Calculated properties

HgGeSe (Pmmn); DFT (PBEsol) (remark: doubtful: the cells may differ in a second way, such as a distortion that only some of them made, so their differences needn't come from the stated change); mean distance from Se to its 4 nearest neighbours: 2.670 Å
Sc4Zn2SeS (Amm2), 1 + 1 superlattice; r2SCAN meta-GGA; density of states within about 0.4 eV of the Fermi level: 0.597 states/eV per atom
Ta4CuGa (I422); r2SCAN meta-GGA; formation energy: -0.14 eV per atom
scheelite-type CaMoO4; DFT (PBEsol); electron effective mass: 2.58 electron masses
ZrPdPtSiGe (C222), 1/1 SL; TPSS; density of states within about 0.4 eV of the Fermi level: 0.552 states/eV per atom
AuAlZn (P4/mmm), 2/2 SL; SevenNet-0 (machine-learned potential); volume: 18.8 Å³ per atom
BaAg2 (P6/mmm); PBEsol+D3(BJ); volume: 26.5 Å³ per atom; vs experiment: BaAg2 (Imma): volume = 28.16 Å³/atom (diffraction)
Pd2AuZn (P4/mmm); r2SCAN meta-GGA; volume: 15.2 Å³ per atom
TaAu3Zn2 (P4/mmm); DFT (PBEsol); volume: 15.9 Å³ per atom
MoWB4 (R-3m), 2/2 SL; MVS; density of states within about 0.4 eV of the Fermi level: 0.276 states/eV per atom
TaMoRhCu5 (Cm), 2/2 SL; DFT-LDA (remark: doubtful: it includes the strain energy of another functional's geometry); formation energy: 0.14 eV per atom
ScGaN2 (Pmc21); TASK; electron effective mass: 0.34 electron masses